Q: What does DFT-PBEsol give for monoclinic HfVO4 (Pc, monoclinic) ((010)-plane biaxial strain: +0.75%)?
A: The density of electronic states g(E) within roughly 0.4 eV on either side of the Fermi level is 0.348 states/eV per atom, the spin polarisation of the electronic states near the Fermi level is 97.08 %, the maximum site-projected spin moment is 0.756 Bohr magnetons, the ΔE vs. the undeformed cell is 1.138 meV/atom and the mean in-plane normal stress in the tension-positive convention is 2.360 GPa.

Task: estimate the optB88-vdW result for rhombohedral ordered Sn0.1Ge0.7Si0.2 (R3m, rhombohedral) (remark: doubtful: it includes the strain energy of another functional's geometry).
Answer: E_form 0.1 eV per atom

Q: What does DFT-PBE give for a 2D sheet of tungsten disulfide (ε_yy = +2%, other strain components zero, y in-plane and ⊥ shortest lattice vector)?
A: The ΔE vs. the undeformed cell is 5.272 meV/atom and the 2D uniaxial stress σ (positive in tension) is 2.821 N/m.

Task: estimate the revPBE+D3 result for orthorhombic MgAgP (Pnma, orthorhombic) ((001)-plane biaxial strain: +3%).
Answer: min. optical phonon freq. at Γ (imag. as negative) 23.88 1/cm

Q: What does DFT-PBE give for tetragonal sodium disilicate (P4/mmm, tetragonal) ((100)-plane biaxial strain: +1%)?
A: The atomic volume is 10 A^3/atom.
Experimentally, unstrained Na2Si2O5 (P21/c) has a volume of 12.80 Å³/atom (diffraction).

Task: estimate the DFT (LDA) result for tetragonal ordered KTa0.5Nb0.5O3 (P4/mmm, tetragonal).
Answer: atomic volume 12 A^3/atom

Q: What does PBE+D3(BJ) give for TiCl4 (P2/c) (on the lattice of ZrCl4)?
A: The calculated VBM–CBM gap is 2.4 eV.

Q: What does DFT (LDA) give for rhombohedral ordered AuCl0.5Br0.5 (R-3m, rhombohedral)?
A: The calculated VBM–CBM gap is 0.0 eV.

Q: What does r2SCAN+D3(BJ)-ATM give for trigonal copper indium oxide (P3m1, trigonal)?
A: The density of electronic states g(E) within roughly 0.2 eV on either side of the Fermi level is 0.402 states/eV per atom and the average Fermi velocity is 1.986 10⁵ m/s.

Task: estimate the DFT-PBE result for SiO2 (P6222) (+0.5% uniaxial strain along [0001]).
Answer: CBM effective mass 0.52 m₀
In experiments on SiO2 (amorphous), the electron mass is 0.5 m_e (film, tunnelling effective mass, thermally grown thin oxide, Fowler-Nordheim tunnelling).

Q: What does DFT-PBE give for Ti2MnFe (P4/mmm) (+2.25% biaxial strain in the (001) plane, other dimensions held)?
A: The mean nearest-neighbour (NN) spacing is 2.610 Å, the min. Fe–1NN distance is 2.610 Å and the longest Fe bond length in the first coordination shell is 2.610 Å.

Q: What does DFT-PBEsol give for rhombohedral Fe3Co2O5 (R-3m, rhombohedral)?
A: The atomic volume is 9 A^3/atom.

Q: What does DFT-PBEsol give for orthorhombic ordered Sn0.5Si1.5GeC (Cmm2, orthorhombic) (pressure: 2.5 GPa)?
A: The density of electronic states g(E) within roughly 0.2 eV on either side of the Fermi level is 0.210 states/eV per atom.

Q: What does DFT-PBEsol give for orthorhombic ordered W0.5Mo0.5N (Pnnm, orthorhombic) (remark: doubtful: the cells may differ in a second way, such as a distortion that only some of them made, so their differences needn't come from the stated change)?
A: The atomic volume is 10 A^3/atom.

Task: estimate the PBEsol+D3(BJ) result for alpha-cesium lead bromide.
Answer: calculated VBM–CBM gap 1.6 eV

Q: What does DFT (LDA) give for orthorhombic ordered AlP0.375As0.625 (Amm2, orthorhombic)?
A: The reciprocal of the direction-averaged inverse hole effective mass is 0.296 m₀.

Q: What does MACE-MPA-0 (machine-learned potential) give for trigonal ordered Hg0.25Mg0.75S0.5Se0.5 (P3m1, trigonal)?
A: The atomic volume is 26 A^3/atom.

Q: What does MACE-MPA-0 (machine-learned potential) give for orthorhombic ordered PbS0.5Se0.5 (Pmmn, orthorhombic) (at the lattice parameters of Sn2SSe) (remark: without LO-TO splitting)?
A: The highest phonon wavenumber at q = 0 (without LO–TO splitting) is 209 1/cm.

Q: What does HSE06@PBE give for trigonal Ga5AlN6 (P3m1, trigonal)?
A: The calculated VBM–CBM gap is 3.5 eV.

Task: estimate the DFT-PBEsol result for orthorhombic ordered Sc0.25In0.25Al0.5N (Ama2, orthorhombic).
Answer: CBM effective mass 0.25 m₀

Task: estimate the DFT-PBEsol result for rhombohedral LaNi3 (R-3m, rhombohedral) (ε_[1-100] = -2%, uniaxial) (remark: doubtful).
Answer: density of electronic states g(E) within roughly 0.4 eV on either side of the Fermi level 0.814 states/eV per atom

Task: estimate the DFT-PBEsol result for BaSrBi6 (P4/mmm).
Answer: E_form -0.5 eV per atom

Q: What does SevenNet-l3i5 (machine-learned potential) give for tetragonal ordered ZrVGe0.5Si0.5 (P4mm, tetragonal)?
A: The E_form is -0.7 eV per atom.

Q: What does DFT-PBEsol give for cubic NaPb2ReO6 (Fm-3m, cubic)?
A: The lattice constant a is 8.120 Å, the theoretical density is 8.927 g/cm3 and the mean nearest-neighbour (NN) spacing is 2.110 Å.